DFT (r2SCAN) run on wurtzite boron nitride, T/K = 300 finished: κ_L along a = 680 W m⁻¹ K⁻¹, LTC along the b-axis = 680 W m⁻¹ K⁻¹, lattice thermal conductivity along the c axis = 620 W m⁻¹ K⁻¹ [experiment: BN (P63/mmc): thermal conductivity 3.3 W/(m K) (along c, 295 K, thermoreflectance); BN (hexagonal, P63/mmc): thermal conductivity 400 W/(m K) (in the basal plane, 298 K, bulk, approximate)]
r2SCAN + spin-orbit coupling run on Ag1 O8 W2 Y1 (C2/m), p-type transport finished: thermoelectric power at 300 K and a carrier density of 1e+18 cm⁻³ = 695 μV/K, thermoelectric power at 300 K and a carrier density of 1e+19 cm⁻³ = 497 μV/K, thermoelectric power at 300 K and a carrier density of 1e+20 cm⁻³ = 299 μV/K, thermoelectric power at 300 K and a carrier density of 1e+21 cm⁻³ = 103 μV/K
r2SCAN+U run on O6 Ta3 Ti1 (R3̄) finished: Ti phonon band center = 306 cm⁻¹, Ta phonon band center = 183 cm⁻¹, O phonon band center = 449 cm⁻¹
DFT (r2SCAN) run on AlVO₄ (aluminium vanadate) (Cmcm) finished: distance to the convex hull = 21 meV/atom, cohesive energy = 6.11 eV/atom, density = 3.65 g/cm³
HSE06 + spin-orbit coupling run on Sn2Se3S (P-1), holes finished: maximum power factor per unit relaxation time (PF/τ) at 300 K = 34 ×10¹⁰ W/(m K² s), maximum power factor per unit relaxation time (PF/τ) at 600 K = 50 ×10¹⁰ W/(m K² s), maximum power factor per unit relaxation time (PF/τ) at 900 K = 58 ×10¹⁰ W/(m K² s)
DFT (r2SCAN) run on Ag1 Hg1 P1 S4 (Pc) finished: maximum e_33 over all directions = 0.45 C/m², maximum longitudinal piezoelectric strain constant = 10.9 pC/N, max. piezo charge constant d (shear mode) = 22.5 pC/N, absolute hydrostatic piezoelectric constant d_h = 2.5 pC/N, maximum longitudinal piezoelectric voltage coefficient g_33* = 89.1 mV m/N, largest electromechanical coupling k_t² = 2.6 %
DFT (r2SCAN) run on F10 Fr1 Y3 (Fm3̄m), T/K = 300 finished: frequency ω at which the normalized cumulative κ_L of 100 nm grains reaches 50% = 54 cm⁻¹, frequency ω at which the normalized cumulative κ_L of 100 nm grains reaches 90% = 201 cm⁻¹
DFT (r2SCAN) run on Ag3Mg2PtO6 (C2/m) finished: electronic density of states N(E_F) with SO coupling = 0.54 per eV per atom
r2SCAN + spin-orbit coupling run on Ca3 N3 V1 (Cmcm), p-type transport (remark: The undoped crystal's own electrons and holes change the coefficient by 10 μV/K or more up to 10¹⁹ per cm³ at 900 K, and the second set's often at heavier doping and lower temperature too. Those values hang on the gap, and on giving electrons and holes the same relaxation time. r2SCAN usually makes a gap too narrow. HSE06 gives these bands a gap of 1.89 eV) finished: thermoelectric power at 900 K and a carrier density of 1e+18 cm⁻³ = 305 μV/K, thermoelectric power at 900 K and a carrier density of 1e+19 cm⁻³ = 575 μV/K, thermoelectric power at 900 K and a carrier density of 1e+20 cm⁻³ = 393 μV/K, thermoelectric power at 900 K and a carrier density of 1e+21 cm⁻³ = 189 μV/K
r2SCAN+rVV10 run on Bi2 Sn1 Te4 (R3̄m) finished: rms vibrational amplitude of bismuth along a single axis at T = 0 K = 0.039 Å, rms vibrational amplitude of tin along a single axis at T = 0 K = 0.045 Å, rms vibrational amplitude of tellurium along a single axis at T = 0 K = 0.041 Å
DFT (r2SCAN) run on Bi1 Mo1 O8 P1 Rb2 (Ibca) finished: root-mean-square displacement of molybdenum atoms along a at 298 K = 0.122 Å, r.m.s. amplitude of vibration of molybdenum parallel to the b axis at 298 K = 0.116 Å, square root of the c-axis mean-square displacement (MSD) of Mo at 298 K = 0.097 Å, root-mean-square displacement of phosphorus atoms along a at 298 K = 0.078 Å, r.m.s. amplitude of vibration of phosphorus parallel to the b axis at 298 K = 0.074 Å, square root of the c-axis mean-square displacement (MSD) of P at 298 K = 0.115 Å
r2SCAN+rVV10 and r2SCAN run on BiO(IO₃) (bismuth oxyiodate) (Pca2₁) finished: C11 = 119 GPa, C12 = 47.2 GPa, C13 = 42.6 GPa, C22 = 101 GPa, C23 = 41.8 GPa, C33 = 129 GPa
r2SCAN + spin-orbit coupling run on Ba2 Bi1 O4 (P1) (remark: The undoped crystal's own electrons and holes change the coefficient by 10 μV/K or more up to 10¹⁹ per cm³ at 300 K, up to 10²⁰ at 600 K and up to 10²⁰ at 900 K, and the second set's often at heavier doping and lower temperature too. Those values, of which some even have their sign reversed, hang on the gap, and on giving electrons and holes the same relaxation time. r2SCAN usually makes a gap too narrow. HSE06 gives these bands a gap of 0.59 eV) finished: intrinsic carrier concentration at 300 K = 7.4e+17 per cm³, intrinsic carrier concentration at 600 K = 1.5e+19 per cm³, intrinsic carrier concentration at 900 K = 4.8e+19 per cm³
r2SCAN+rVV10 run on BaB2Se4 (Cc) finished: rms vibrational amplitude of barium along a single axis at T = 0 K = 0.046 Å, rms vibrational amplitude of boron along a single axis at T = 0 K = 0.060 Å, rms vibrational amplitude of selenium along a single axis at T = 0 K = 0.046 Å
HSE06 + spin-orbit coupling run on Au1 P1 Si1 (R3m) finished: Seebeck coefficient S (undoped, DOS scattering, 900 K) = -716 μV/K
r2SCAN+U run on MgVO2 (R-3m), at 300 K finished: phononic part of the thermal conductivity = 31 W m⁻¹ K⁻¹, κ_L (isotopically pure) = 33 W m⁻¹ K⁻¹, κ_lat (grain size 100 nm) = 19 W m⁻¹ K⁻¹, lattice component of thermal diffusivity = 9.5 mm²/s, volumetric heat capacity at constant volume = 3.26 MJ/(m³ K), heat-capacity-weighted anharmonic phonon linewidth as a percentage of frequency = 0.62
hybrid DFT (HSE06) run on Sn1 Te4 Y2 (C2/m) finished: electronic part of the relative permittivity (ε_el) = 10.3, n = 3.20, double refraction = 0.309, reflectance in the transparent region below the gap = 0.275, electronic polarizability = 44.3 Å³ per formula unit
DFT (r2SCAN) run on Cu1 F6 Ru1 (P1̄), T/K = 300 finished: phononic part of the thermal conductivity = 5.5 W m⁻¹ K⁻¹, κ_L (isotopically pure) = 5.5 W m⁻¹ K⁻¹, κ_lat (grain size 100 nm) = 4.3 W m⁻¹ K⁻¹, lattice component of thermal diffusivity = 2.0 mm²/s, volumetric heat capacity at constant volume = 2.76 MJ/(m³ K), heat-capacity-weighted anharmonic phonon linewidth as a percentage of frequency = 2.8
r2SCAN+U run on MgV4O10 (Amm2) finished: formation energy = -2.45 eV/atom
DFT (r2SCAN) run on ramsdellite TiO2 (Pnma), at 300 K finished: median group velocity v_g of the heat carriers in the most thermally resistive direction = 2.3 km s⁻¹, median relaxation time τ of the heat carriers in the most thermally resistive direction = 5.2 ps
r2SCAN+U run on double perovskite LiLa₂MoO₆ finished: root-mean-square displacement of molybdenum atoms along a at 298 K = 0.066 Å, r.m.s. amplitude of vibration of molybdenum parallel to the b axis at 298 K = 0.072 Å, square root of the c-axis mean-square displacement (MSD) of Mo at 298 K = 0.068 Å, root-mean-square displacement of oxygen atoms along a at 298 K = 0.091 Å, r.m.s. amplitude of vibration of oxygen parallel to the b axis at 298 K = 0.093 Å, square root of the c-axis mean-square displacement (MSD) of O at 298 K = 0.092 Å
DFT (r2SCAN) run on O11 Se2 V2 (C2/c) finished: wavenumber of the most intense infrared band = 677 cm⁻¹, integrated molar absorption coefficient of the strongest IR band = 5256 km/mol, sum of IR intensities = 16675 km/mol, maximum polar-mode LO frequency ω_LO = 1100 cm⁻¹
HSE06 + spin-orbit coupling run on Ag1 Cr2 O8 Y1 (I4̄), p-type transport (remark: The holes are so heavy that they may hop rather than move in bands, which the calculation assumes) finished: thermoelectric power at 600 K and a carrier density of 1e+18 cm⁻³ = 806 μV/K, thermoelectric power at 600 K and a carrier density of 1e+19 cm⁻³ = 608 μV/K, thermoelectric power at 600 K and a carrier density of 1e+20 cm⁻³ = 409 μV/K, thermoelectric power at 600 K and a carrier density of 1e+21 cm⁻³ = 212 μV/K
r2SCAN + spin-orbit coupling run on La₂Si₂O₇ (lanthanum disilicate) (P1), p-type transport (remark: The holes are so heavy that they may hop rather than move in bands, which the calculation assumes) finished: thermoelectric power at 300 K and a carrier density of 1e+18 cm⁻³ = 722 μV/K, thermoelectric power at 300 K and a carrier density of 1e+19 cm⁻³ = 524 μV/K, thermoelectric power at 300 K and a carrier density of 1e+20 cm⁻³ = 326 μV/K, thermoelectric power at 300 K and a carrier density of 1e+21 cm⁻³ = 129 μV/K
DFT (r2SCAN) run on B2 potassium fluoride (remark: without LO-TO splitting) finished: highest Γ-point phonon frequency = 164 cm⁻¹ [experiment: KF (Fm-3m): highest zone-centre phonon 185.8 cm⁻¹]
DFT (r2SCAN) run on Hf1 O7 Si2 Sn1 (C2) finished: RI for light linearly polarised in the direction θ = 1° (from z), φ = 180° (from x) = 1.893, n (E ∥ b) = 1.963, n_a = 2.008
r2SCAN+rVV10 and r2SCAN run on Ba1 Cu1 Er1 Se3 (Cmcm) finished: Froehlich coupling parameter of the electron polaron = 1.49, polaron binding energy E_pol (electron) = 33 meV, polaron mass for electrons = 0.73 m_e, hole Fröhlich coupling constant = 1.55, binding energy E_pol of a hole polaron = 34 meV, hole-polaron mass m_pol = 0.75 m_e
DFT (r2SCAN) run on nadorite (PbSbO₂Cl) (remark: without LO-TO splitting) finished: highest Γ-point phonon frequency = 579 cm⁻¹
DFT (r2SCAN) run on Ba5Al3F19 (I4/m) (remark: has imaginary modes) finished: electronic part of the relative permittivity (ε_el) = 2.24, n = 1.50, double refraction = 0.005, reflectance in the transparent region below the gap = 0.040, electronic polarizability = 27.8 Å³ per formula unit, maximum polar-mode LO frequency ω_LO = 701 cm⁻¹
r2SCAN+U+rVV10 run on Cr2 Mn1 O8 (P3̄) finished: formation energy = -1.54 eV/atom
HSE06 + spin-orbit coupling run on MgZn3Te4 (I-42m), holes finished: thermoelectric power at 300 K and a carrier density of 1e+18 cm⁻³ = 474 μV/K, thermoelectric power at 300 K and a carrier density of 1e+19 cm⁻³ = 279 μV/K, thermoelectric power at 300 K and a carrier density of 1e+20 cm⁻³ = 112 μV/K, thermoelectric power at 300 K and a carrier density of 1e+21 cm⁻³ = 31 μV/K
DFT (r2SCAN) run on Ca2 P3 Zn2 (C2/m), T/K = 600 finished: phonon frequency at which cumulative κ_lat reaches 50% of the total = 55 cm⁻¹, phonon frequency at which cumulative κ_lat reaches 90% of the total = 161 cm⁻¹